DFT results

Formula; Symmetry; measured; Method; Remark; Result
rhombohedral Ge₃Ir₂Te₃; No. 148; -; DFT-HSE06; -; "calculated E_g^dir 1.29 eV; calculated E_g (with SOC) 1.28 eV"
tetragonal Cu₂MgSnTe₄; No. 121; -; r2SCAN+rVV10; -; calculated E_g^dir 0.40 eV
rhombohedral HoZnPO; No. 166; -; DFT-HSE06; 4f levels left out; calculated E_g^dir 1.97 eV
cubic MoO₃; No. 198; MoO3 (orthorhombic alpha-MoO3, Pnma): smallest direct gap = 3.2 eV (nanostructure, diffuse reflectance spectroscopy); DFT-HSE06; -; calculated E_g^dir 3.71 eV
rhombohedral KGdO₂; No. 166; -; DFT-HSE06; -; "calculated E_g^dir 5.34 eV; calculated E_g (with SOC) 5.26 eV"
Na2ScInS4; R-3m; -; DFT-HSE06; -; "calculated E_g^dir 3.18 eV; calculated E_g (with SOC) 2.83 eV"
double perovskite Ba₂DySbO₆; -; band gap = 4.52 eV (UV-Vis reflectance); DFT-HSE06; 4f levels left out; "calculated E_g^dir 5.64 eV; calculated E_g (with SOC) 5.63 eV"
monoclinic ZnRuP₂O₇; No. 14; -; DFT-HSE06; -; calculated E_g^dir 3.50 eV
monoclinic NaOH; No. 14; -; DFT-HSE06; -; calculated E_g^dir 5.78 eV
tetragonal Na₄RuH₆; No. 128; -; DFT-r2SCAN; -; calculated E_g^dir 2.38 eV
triclinic GaAsO₃; No. 2; -; DFT-HSE06; -; calculated E_g^dir 5.22 eV
rhombohedral MgGe₃Se₆; No. 146; -; DFT-HSE06; -; "calculated E_g^dir 1.10 eV; calculated E_g (with SOC) 0.64 eV"